formula  symmetry  system  theory  paramagnetic Curie temperature θ_p from linear-response theory [K]  experimental value
Fe2O3  Ia-3  transition: Néel  r2SCAN+U linear response  -742  Fe2O3 (hematite, R-3c): Curie-Weiss temperature = -2000 K
Ba2CoO4  Pnma  -  r2SCAN linear response  -90  Ba2CoO4 (P21/c): Curie-Weiss temperature = -109 K (roughly, along a, from the magnetic susceptibility, on a single crystal)